| compound | symmetry | system | method | remark | result | experiment |
|---|---|---|---|---|---|---|
| LaGaSc2O6 | R3, no. 146 | neutral O_i center, supercell size: 40 atoms | HSE06+D3(BJ) | - | calculated widest gap near the Fermi level 5.972 eV; calculated gap between filled and empty levels 5.972 eV | - |
| Mg3SeTe2 | I-4m2, no. 119 | - | HSE06@PBE | - | calculated widest gap near the Fermi level 3.004 eV; calculated gap between filled and empty levels 3.004 eV | - |
| CdZnS2 | P3m1 | neutral S interstitial, 32-atom cell | HSE06 | - | calculated widest gap near the Fermi level 2.271 eV; calculated gap between filled and empty levels 2.271 eV | - |
| MgZn2O3 | I-4m2, no. 119 | neutral Mg_Zn center, biaxial ε∥ = -2.4% on (001), 30 atoms/cell | revPBE+D3(BJ) | - | calculated widest gap near the Fermi level 1.665 eV; calculated gap between filled and empty levels 1.665 eV | MgZn2O3 (alloy, P63mc): band gap 3.99 eV (film, optical transmission) |
| Ga5AlP6 | P3m1, no. 156 | neutral v_P center (site 5 of 6), supercell size: 36 atoms | PBE+D3(BJ) | doubtful: the moment doesn't fit the electron count, so bands are partly filled on this k-mesh | calculated widest gap near the Fermi level 0.753 eV; calculated gap between filled and empty levels 0.000 eV | - |
| ordered Mg0.75Zn0.25O | R-3m, no. 166 | neutral O_i center, supercell size: 32 atoms | WC | - | calculated widest gap near the Fermi level 2.926 eV; calculated gap between filled and empty levels 2.926 eV | - |
| ordered W0.5Mo0.5O3 | P4mm, no. 99 | N_O center (next to 1 W), site fraction 1/24 | HSE06 | - | calculated widest gap near the Fermi level 0.685 eV; calculated gap between filled and empty levels 0.000 eV; net spin moment of the cell 1 μB; largest spin moment on one atom 0.533 μB | - |
| WMo3S6Se2 | Pmm2, no. 25 | Bi_Se center, site fraction 1/4 | PBE+D3(BJ) | doubtful: the moment doesn't fit the electron count, so bands are partly filled on this k-mesh | calculated widest gap near the Fermi level 0.508 eV; calculated gap between filled and empty levels 0.000 eV | - |